compound	symmetry	measured	theory	remark	result
Ni$_2$ScNbO$_6$	P2$_1$	-	r2SCAN+U	-	largest atomic moment 1.66 μB; magnetisation 0.00 T; lead of parallel spins over the best other order -82 meV per magnetic atom
Sc$_2$B	P-6m2	-	DFT-r2SCAN	the magnetic order is undecided	largest atomic moment 0.46 μB; magnetisation 0.19 T; size of the spin polarisation at Fermi level 2 %; lead of parallel spins over the best other order 0.0 meV per magnetic atom
Mn$_2$HfF$_{12}$	R-3	-	r2SCAN+U	the magnetic order is undecided	largest atomic moment 2.35 μB; magnetisation 0.33 T; lead of parallel spins over the best other order 0.0 meV per magnetic atom
V2MoO5	P-1	-	r2SCAN+U	-	largest atomic moment 1.69 μB; magnetisation 0.40 T; lead of parallel spins over the best other order -19 meV per magnetic atom
Cu2NiO3	P-1	-	r2SCAN+U	-	largest atomic moment 1.64 μB; magnetisation 0.00 T
blossite (copper pyrovanadate)	-	ordered moment 0.93 μB (for Cu, neutron diffraction)	r2SCANh	-	largest atomic moment 0.72 μB; magnetisation 0.00 T; lead of parallel spins over the best other order -3 meV per magnetic atom
V$_2$Pd$_3$	Immm	-	DFT-r2SCAN	-	largest atomic moment 1.77 μB; magnetisation 0.00 T; size of the spin polarisation at Fermi level 0.00 %; lead of parallel spins over the best other order -141 meV per magnetic atom
HfCrSn$_2$	Pbam	-	DFT-r2SCAN	-	largest atomic moment 3.17 μB; magnetisation 0.00 T; size of the spin polarisation at Fermi level 0.00 %; lead of parallel spins over the best other order -59 meV per magnetic atom
GdLuY$_2$RuBr$_5$	P4$_2$/nnm	-	DFT-r2SCAN	the magnetic order is undecided	largest atomic moment 7.02 μB; magnetisation 0.00 T; lead of parallel spins over the best other order -2 meV per magnetic atom
Rb$_3$LiMn$_2$ScF$_{11}$	Fmmm	-	r2SCAN+U	-	largest atomic moment 4.21 μB; magnetisation 0.00 T; lead of parallel spins over the best other order -29 meV per magnetic atom
FeNiAs	P4/nmm	-	DFT-r2SCAN	-	largest atomic moment 2.75 μB; magnetisation 0.81 T; size of the spin polarisation at Fermi level 23 %; lead of parallel spins over the best other order 8 meV per magnetic atom
ZnV$_3$O$_4$	Pm-3m	-	DFT-HSE06	-	largest atomic moment 2.21 μB; magnetisation 0.00 T; lead of parallel spins over the best other order -270 meV per magnetic atom